Formula, Space group, Case, Theory, E_form [eV/atom], measured
MgTiRh2, Fm-3m, -, DFT (r2SCAN), -0.83, -
Cs2CuBSe3, C2/c, -, DFT-PBE, -0.66, -
Heusler ErPd2In, -, -, DFT-PBE, -0.83, -
PtBe, Pnma, -, DFT (r2SCAN), -0.60, -
MnFeIn4O8, F-43m, -, r2SCAN+U, -1.86, -
Li3BaCuSe3, R3m, -, r2SCAN+rVV10, -1.38, -
MgRh7H2, Fm-3m, -, DFT (r2SCAN), -0.14, -
Na4Ti2Ta2O11, R-3m, -, r2SCAN+U, -2.86, -
Li2Si, R-3m, -, DFT (r2SCAN), -0.23, -
Na3LiFe4O8, P4_332, -, r2SCAN+U, -1.80, -
La2Co17, R-3m, -, DFT (r2SCAN), 0.01, -
CoAlCrS4, Imma, -, DFT (r2SCAN), -0.99, -
KAu2, I4/mmm, -, DFT-PBE, -0.23, -
V3O4, I4_1md, -, r2SCAN+U, -2.41, -
cubic BaCl2, -, non-spin-polarized, DFT (r2SCAN), -2.95, "BaCl2 (Pnma): formation enthalpy = -858.5 kJ/mol (298 K, experimental value from the JANAF tables)"
CsPbSb, P-4m2, -, r2SCAN+rVV10, -0.44, -